Simulation summary

olivine-type InLiO4Si by r2SCAN+rVV10 => formation energy -2.54 eV per atom
CdTe:Li ([Li] = 10^20.7 cm⁻³, growth temperature 1000 °C, anion share 0.98) by our DFT code (r2SCAN) => log10 of the holes per cm³ 20.26, acceptor level 0.0498 eV, log10 of the solubility per cm³ 21.39, supersaturation -0.120 eV
fluorite-type AuGa2 by PBE => magnetic moment 0.00 μB per atom
W-4Re (ε_glide = −1%, ε_normal = +0.5%) by PBE in a virtual crystal => unstable fault energy 2.08 J/m², tetragonal shear modulus C′ 166 GPa, Peierls stress 1.33 GPa
Ba2MnNiO6 (#164) by r2SCAN+U => volume 13.5 Å³ per atom
Au3BiIn (#6) by r2SCAN+rVV10 => volume 21.3 Å³ per atom
CaH3Li (#127) by r2SCAN => formation energy -0.56 eV per atom
In2TiO5 (Pnma) by r2SCANh => calculated band gap 3.61 eV
Si: the Si(001) surface with 1 Ge and 2 Si added, structure 1a11c0 by our DFT code (PBEsol) => energy from the start -0.01 eV
Nd2MgTiO6 (P21/m), (121) surface by r2SCAN => surface energy 1.42 J/m²
AlBeGaTe4 (#82) by r2SCAN+rVV10 => density 5.13 g/cm³, energy above competing phases 0 meV/atom
Cd3Cl10Hg2(0001) slab (#166) by r2SCAN+rVV10 => ionization energy 8.33 eV
CsHf2N3 (#164) by r2SCAN => magnetic moment 0.00 μB per atom
deuterium in palladium containing 1000 ppm vacancies at 180 °C and +0.8 GPa by our DFT code (LDA) (remark: positive pressure is hydrostatic tension) => migration barrier 0.292 eV, trap's binding energy 0.200 eV, log10 of the apparent D in m²/s -10.27
CsCl-type LaS(221) slab by r2SCAN => surface energy 0.84 J/m²
Au deposited at 330 K and 0.5 ML/s on Pd(100) under −2% strain by PBE barriers and bonds in kinetic Monte Carlo => log10 of the islands per cm² 12.68, seed left bare at 1 ML 4.95 %
anti-K2NiF4-type Bi2Ca4O by r2SCAN+rVV10 => volume 26.1 Å³ per atom
Ca5Pt2Bi (I4/mcm) by r2SCAN => formation energy -0.93 eV per atom
P2PrRu2 (#139) by r2SCAN => density 7.81 g/cm³, energy above competing phases -62 meV/atom, states at Fermi level 0.39 per eV per atom
GaN, doped with 10^17.2 cm⁻³ Mg and 10^16.75 cm⁻³ Ge, grown at 700 °C with anion share 1 by our DFT code (r2SCAN) => Fermi level at 300 K 0.230 eV, acceptor level 0.218 eV
NV⁻ in strained 3C-SiC (back-site C, ε = (−1, −1.6, +0.5)%) by ΔSCF r2SCAN => zero-phonon line 1.082 eV
CeGeRh (#62) by r2SCAN => magnetic moment 0.00 μB per atom
Pt/Ir(111) at 190 °C and 10000 Pa by our DFT code (PBE) => lowest exchange energy with the second layer 0.48 eV, barrier of O + H 0.85 eV, barrier of OH + H 0.25 eV, log10 of the cleaning time in seconds -3.51
Na2P2Th (#164) by PBE => volume 24.7 Å³ per atom
AgCuO2(20-21) slab (#194) by r2SCAN (remark: may be polar) => surface energy 1.03 J/m²
WO(PO4) (P4/n) by r2SCAN => volume 11.4 Å³ per atom; vs measured: WO(PO4) (Pna21): volume 13.67 Å³/atom (diffraction)
ClKO3S (#11) by r2SCAN+rVV10 => density 2.31 g/cm³, energy above competing phases 25 meV/atom, cohesive energy 3.95 eV/atom
MgNaSb (#129) by r2SCAN+rVV10 => magnetic moment 0.00 μB per atom
GaSb:Zn ([Zn] = 10^19 cm⁻³, growth temperature 450 °C, anion share 1) by VASP (PBEsol) (remark: an upper limit) => log10 of the compensating charge per cm³ 12
CuLa3S7Ti (#173) by r2SCAN => formation energy -2.02 eV per atom
S4SnZn2 (#121) by r2SCAN+rVV10 => formation energy -0.73 eV per atom
NbO2 (#88) by r2SCAN => magnetic moment 0.00 μB per atom